DFT results

According to r2SCAN+rVV10, CuPt-ordered InSb₀.₅As₀.₅ (R3m) has a volume per atom of 31.4 A^3/atom.

According to DFT-r2SCAN, As₂HgO₆ (P3̄1m) has a volume per atom of 11.5 A^3/atom. As measured, As2HgO6 (P-31m) has a volume of 11.28 Å³/atom (293 K, diffraction).

According to r2SCAN+rVV10, CaInN (P4/nmm) has a volume per atom of 18.0 A^3/atom.

According to r2SCAN+rVV10, Li₃O₂PS₂ (P2₁/c) has a volume per atom of 13.7 A^3/atom.

According to r2SCAN+rVV10, Cl₆CuK₂Sb (Fm3̄m) has a volume per atom of 26.3 A^3/atom.

At the DFT-PBEsol level, LaTcSi3 (I4mm) shows a volume per atom of 18.2 A^3/atom.

At the DFT-r2SCAN level, CuIn2 (Cmce) shows a volume per atom of 20.2 A^3/atom.

At the r2SCAN+rVV10 level, TiO(C2O4) (Immm) shows a volume per atom of 12.5 A^3/atom.